Compound & Symmetry & System & Functional & Remark & Result & experimental value \\
\hline
FeTiSb & P6$_3$mc & - & DFT-LDA & - & total magnetic moment per atom 0.26 μ_B/atom & - \\
Zn$_6$Se$_4$TeS & C222 & - & TPSSh & - & computed band gap 2.08 eV & - \\
ordered Pb$_2$ZnSe$_{1.5}$Te$_{1.5}$ & C2/m & under an applied pressure of 3 GPa & DFT-LDA & - & computed band gap 0.00 eV & - \\
Si$_3$H$_{10}$Cl$_2$N$_2$O$_4$ & P$\bar{1}$ & - & DFT-LDA & doubtful: it includes the strain energy of another functional's geometry & enthalpy of formation -0.38 eV atom⁻¹ & - \\
Zr2MoGe2 & P4/mbm & - & HSE & - & enthalpy of formation -0.79 eV atom⁻¹ & - \\
AgPtBr$_6$ & C2/m & - & r²SCAN+D3(BJ) & - & volume per atom 28.9 A^3/atom & - \\
CoNi5S8 & F-43m & +2.4% uniaxial strain along [110] & GGA-PBEsol & - & volume per atom 14.4 A^3/atom & - \\
MnAu3In & P21/m & - & HSE & - & computed band gap 0.00 eV & - \\
Pt2NiAgCo8 & P2/m & on the lattice of Pt2NiAgCu8 & HSE & - & total magnetic moment per atom 1.47 μ_B/atom & - \\
InNaAs & C2/m & (001)-plane biaxial strain: -1% & TM & - & density of states within about 0.2 eV of the Fermi energy 0.063 states/eV per atom & - \\
1T-HfSe2 & P-3m1 & - & DFT-LDA & - & volume per atom 23.1 A^3/atom & - \\
ZrAg$_4$Te$_4$ & I$\bar{4}$2m & - & HSE & - & computed E$_g$ (direct) 2.555 eV & - \\
AgAuSr & C2/m & - & mBEEF & doubtful: it includes the strain energy of another functional's geometry & enthalpy of formation -0.62 eV atom⁻¹ & - \\
VSe & P6$_3$/mmc & - & SevenNet-l3i5 (machine-learned potential) & not the ground state & volume per atom 17.8 A^3/atom & volume 16.59 Å³/atom (diffraction) \\
HfTiS2Se2 & P-3m1 & +1% biaxial strain in the (0001) plane, other dimensions held & r²SCAN+rVV10 & - & density of states within about 0.2 eV of the Fermi energy 0.211 states/eV per atom & - \\
Co$_4$Mn$_3$Ge & Cmcm & - & PET-OMat-S (machine-learned potential) & - & transverse sound velocity v$_t$ of the polycrystalline aggregate 3.378 km/s; Θ$_D$ (elastic) 496.7 K & - \\
MnCo2Ni8 & C2/m & - & MS-PBEl & - & density of states within about 0.4 eV of the Fermi energy 0.830 states/eV per atom; spin polarization near the Fermi level -56.34 %; maximum atom-resolved spin moment 3.448 μB & - \\
Sr2Mg2ZnAu3In4 & Cm & - & r²SCAN+rVV10 & - & computed band gap 0.00 eV & - \\
ordered FeIr$_2$In$_{0.75}$Ga$_{0.25}$ & Pm$\bar{3}$m & - & r²SCAN & - & enthalpy of formation -0.17 eV atom⁻¹ & - \\
C$_2$N$_2$ & Pbca & (001)-plane biaxial strain: -1% & HSE06+D3 & - & lattice parameter a 6.082 angstrom; lattice parameter b 7.098 angstrom; unit-cell parameter c 6.398 angstrom; D$_{calc}$ 1.252 g/cc; average nearest-neighbor distance ⟨d$_{NN}$⟩ 1.153 angstrom; d$_{min}$(N–first shell) 1.153 angstrom & - \\
Mo$_8$Ta & I4/mmm & - & SevenNet-0 (machine-learned potential) & - & K$_0$ 236 GPa & - \\
Ta$_3$Sb$_2$ & R$\bar{3}$m & - & MACE-MPA-0 (machine-learned potential) & - & elastic stiffness coefficient c$_{11}$ 193.5 GPa; elastic stiffness coefficient c$_{12}$ 136.8 GPa; elastic stiffness coefficient c$_{13}$ 84.03 GPa; elastic stiffness coefficient c$_{33}$ 158.9 GPa; elastic stiffness coefficient c$_{44}$ 8.60 GPa & - \\
BeTe & F$\bar{4}$3m & - & GLLB-SC & - & m$_h$* (harmonic average over directions) 0.297 m₀ & - \\
TiNb15 & Pm-3m & +2.4% biaxial strain in the (110) plane & r²SCAN+D3(BJ)-ATM & - & density of states within about 0.4 eV of the Fermi energy 1.342 states/eV per atom; E(ε) − E(0) 6.567 meV/atom; average of the two in-plane principal stresses (tension taken as positive) 1.916 GPa & - \\
ordered MnSn$_{0.5}$Ge$_{0.5}$ & I4mm & (001)-plane biaxial strain: +2% & r²SCAN-L & - & density of states within about 0.2 eV of the Fermi energy 0.826 states/eV per atom; ⟨v$_F$⟩ 1.255 10⁵ m/s; E(ε) − E(0) 7.444 meV/atom; average of the two in-plane principal stresses (tension taken as positive) 4.371 GPa & - \\
CrScMg$_2$O$_6$ & C2/m & at the lattice parameters of Mg$_2$ScMoO$_6$ & r²SCAN & - & maximum atom-resolved spin moment 1.427 μB & - \\
Ni$_3$PdTi$_2$HfP$_4$ & Pm & +2% (001) biaxial strain, out-of-plane dimension fixed & optB88-vdW & - & density of states within about 0.4 eV of the Fermi energy 0.406 states/eV per atom & - \\
ordered MoSe$_{0.25}$Te$_{1.75}$ & P3m1 & - & r²SCAN+rVV10 & doubtful: two programs disagree under rev-vdW-DF2 & m$_h$* (harmonic average over directions) 1.503 m₀ & - \\
Nb$_2$TaN$_3$ & Immm & under an applied pressure of 6 GPa & r²SCAN & - & maximum distance from N to its first-shell neighbors 2.261 angstrom; ΔV/V$_0$ -1.819 % & - \\
Na3Ag3Bi2 & R-3m & - & MACE-MPA-0 (machine-learned potential) & - & lowest zone-centre optic mode frequency (negative when imaginary) 39.30 cm⁻¹ & - \\
HfCdN$_2$ & I4$_1$/amd & - & GGA-PBEsol & - & volume per atom 12.5 A^3/atom & - \\
AlScY$_2$O$_6$ & C2/m & - & GW (G0W0@HSE06) & - & computed E$_g$ (direct) 6.526 eV & - \\